GaB2N2P in I-4m2, -1.5% biaxial strain in the (110) plane, other dimensions held
functional: DD-r²SCANH
calculated bandgap: 1.91 eV

monoclinic CoBa₂I₆ in C2/m
functional: DFT (r2SCAN)
remark: doubtful: it includes the strain energy of another functional's geometry
E_form: -1.57 eV per atom

hexagonal H₄NF, external pressure of 3 GPa
functional: TPSSh
calculated min. direct gap: 8.029 eV

rhombohedral SrPtSi₂ in R3̄m
functional: hybrid DFT (HSE06)
calculated bandgap: 0.00 eV

Mg2SnSiP4 in I-4
functional: PBEsol+D3
remark: doubtful
electron effective mass m*: 0.53 m_0

AgCuMnSiTe4 in I-4
functional: PBEsol+SOC
magnetization M: 0.62 μB per atom

ZrFeCo4 in F-43m
functional: MACE-MPA-0 (machine-learned potential)
E_mix (ref. ZrCo₅ and ZrFe₅, both F4̄3m): -39.41 meV atom⁻¹
Hill-averaged Poisson ratio: 0.350
polycrystalline longitudinal sound velocity: 5.833 km/s
transverse sound velocity vt of the polycrystalline aggregate: 2.803 km/s
elastic-constant Debye temperature TD: 399.5 K

hexagonal ScPd₂Ga in P6₃/mmc
functional: DFT (PBEsol)
electronic density of states near the Fermi level (within about 0.2 eV): 0.633 states/eV per atom
Voigt–Reuss–Hill shear modulus: 37.43 GPa
E_Hill: 102.9 GPa
single-crystal elastic constant C11: 200.0 GPa
single-crystal elastic constant C12: 122.3 GPa
single-crystal elastic constant C13: 99.38 GPa

triclinic TeS in P1
functional: DFT (PBEsol)
a-axis lattice constant: 4.061 angstrom
cell parameter along the b axis: 4.179 angstrom
c: 10.49 angstrom
mass per unit volume: 5.074 g/cm3
average nearest-neighbor distance: 2.382 angstrom
minimum first-shell coordination distance d_min of Te: 2.506 angstrom

tetragonal Pd₄PtAg₄ in I4/mmm, +1% axial strain in the [001] direction
functional: PET-OMat-S (machine-learned potential)
remark: without LO-TO splitting
highest optical phonon frequency at Γ: 168 cm-1

rhombohedral La₂Sc₃In₂N₇ in R3m, keeping the Y₂Sc₃In₂N₇ lattice
functional: DFT (PBEsol)
remark: without LO-TO splitting
highest optical phonon frequency at Γ: 613 cm-1

rhombohedral Al₄PAsSb₂ in R3m
functional: PET-OMat-S+D3(BJ) (machine-learned potential)
average volume per atom: 25.1 Å³/atom

W3Fe in R-3m
functional: PET-OMat-S (machine-learned potential)
E_form: 0.22 eV per atom

delafossite PdCoO2 in R-3m
functional: PET-MAD-S 1.6 (machine-learned potential)
remark: without LO-TO splitting
highest optical phonon frequency at Γ: 700 cm-1
experimental value: highest zone-centre phonon 730 cm⁻¹ (delafossite, single crystal)

tetragonal HfIr₂Cu in P4/mmm
functional: DFT (LDA)
remark: without LO-TO splitting
highest optical phonon frequency at Γ: 210 cm-1

tetragonal Sc₃ZnAl₂ in P4/mmm, under biaxial strain of +3% in the (110) plane, other dimensions fixed
functional: hybrid DFT (HSE06)
calculated bandgap: 0.00 eV